First-principles data

- TiMnTe4 in No. 164, pressurized to 2 GPa: rVV10 (remark: without LO-TO splitting) ω_max(Γ) 272 1/cm
- Hg4S2SeTe in P3m1: DFT (r2SCAN) (remark: without LO-TO splitting) ω_max(Γ) 268 1/cm
- TiMoSi in No. 129: hybrid DFT (HSE06) (remark: without LO-TO splitting) ω_max(Γ) 412 1/cm
- YAlO2S in No. 99: DFT-PBEsol (remark: without LO-TO splitting) ω_max(Γ) 633 1/cm
- Ba2RuAlO6 in No. 225, +4.5% [110]/[001] shear strain: DFT (r2SCAN) (remark: not the ground state; without LO-TO splitting) ω_max(Γ) 723 1/cm
- ordered In0.5Ga0.5S in No. 11, biaxial ε∥ = +1.6%, (010) plane: DFT-PBEsol (remark: without LO-TO splitting) ω_max(Γ) 409 1/cm
- ZrW2SSe5 in No. 156: rVV10 (remark: without LO-TO splitting) ω_max(Γ) 344 1/cm
- phi-AgIn2, -3% biaxial (001) strain at constant perpendicular cell length: PET-MAD-S 1.6 (machine-learned potential) (remark: without LO-TO splitting) ω_max(Γ) 183 1/cm
- Ti3AlC in No. 221: N12 (remark: without LO-TO splitting) ω_max(Γ) 728 1/cm
- MgRuSn in No. 47: DFT (LDA) (remark: without LO-TO splitting) ω_max(Γ) 316 1/cm
- ordered VMo0.75W0.25 in No. 69: DFT (r2SCAN) (remark: without LO-TO splitting) ω_max(Γ) 307 1/cm
- CaPtN in P42/mmc, +4.5% biaxial strain in the (110) plane, other dimensions held: PET-MAD-S 1.6 (machine-learned potential) (remark: without LO-TO splitting) ω_max(Γ) 734 1/cm
- SiGe4C in P3m1, +0.75% uniaxial strain along [1-100]: DFT (LDA) (remark: without LO-TO splitting) ω_max(Γ) 652 1/cm
- MgBiO3 in No. 148: HISS (remark: without LO-TO splitting) ω_max(Γ) 669 1/cm
- Mn5Fe in Cmmm: DFT (r2SCAN) (remark: doubtful; without LO-TO splitting) ω_max(Γ) 308 1/cm
- TiRu2PtAl2 in No. 65: DFT (r2SCAN) (remark: without LO-TO splitting) ω_max(Γ) 349 1/cm
- chalcostibite copper antimony disulfide: DFT (r2SCAN) (remark: without LO-TO splitting) ω_max(Γ) 341 1/cm; vs experimental value: CuSbS2 (chalcostibite, Pnma): highest zone-centre phonon = 335 cm⁻¹ (film, Raman)
- BN in F-43m, +4.5% shear strain between [110] and [001]: CHGNet 0.3.0+D3(BJ) (machine-learned potential) (remark: without LO-TO splitting) ω_max(Γ) 818 1/cm; vs experimental value: unstrained BN (zinc blende (cubic), F-43m): highest zone-centre phonon = 1056 cm⁻¹ (Raman scattering)
- VGaF6 in No. 148, biaxial ε∥ = +2.25%, (0001) plane: hybrid DFT (HSE06) (remark: without LO-TO splitting) ω_max(Γ) 672 1/cm
- silver tantalate in No. 167: DFT (r2SCAN) (remark: without LO-TO splitting) ω_max(Γ) 927 1/cm
- Sc2TeSe in P-6m2: PET-OMat-S (machine-learned potential) (remark: without LO-TO splitting) ω_max(Γ) 236 1/cm
- K6Cu2IBr3 in C2: hybrid DFT (HSE06) (remark: without LO-TO splitting) ω_max(Γ) 127 1/cm
- RaPbSe2 in No. 166: hybrid DFT (HSE06) (remark: without LO-TO splitting) ω_max(Γ) 140 1/cm
- BaAu2Sn2 in P21/m: DFT (r2SCAN) (remark: without LO-TO splitting) ω_max(Γ) 148 1/cm
- WNi2 in Immm, +2% biaxial strain in the (001) plane, other dimensions held: hybrid DFT (HSE06) (remark: without LO-TO splitting) ω_max(Γ) 261 1/cm
- SrRu2BGe2 in No. 123: PET-OMAD-S (machine-learned potential) (remark: without LO-TO splitting) ω_max(Γ) 566 1/cm
- CsRbMg2As2 in No. 99: PET-OMAD-S (machine-learned potential) (remark: without LO-TO splitting) ω_max(Γ) 281 1/cm
- In2Al3N3P2 in No. 160: DFT-PBEsol (remark: without LO-TO splitting) ω_max(Γ) 695 1/cm
- Ni5PdCu2 in I4/mmm: DFT-PBEsol (remark: without LO-TO splitting) ω_max(Γ) 312 1/cm
- Pb3CdSSe3 in No. 44, biaxial ε∥ = +0.5%, (001) plane: rVV10 (remark: without LO-TO splitting) ω_max(Γ) 203 1/cm
- Li2HgGeS2Te2 in No. 42: hybrid DFT (HSE06) (remark: without LO-TO splitting) ω_max(Γ) 387 1/cm
- LaYMn2Co2P4 in No. 21: DFT (r2SCAN) (remark: without LO-TO splitting) ω_max(Γ) 430 1/cm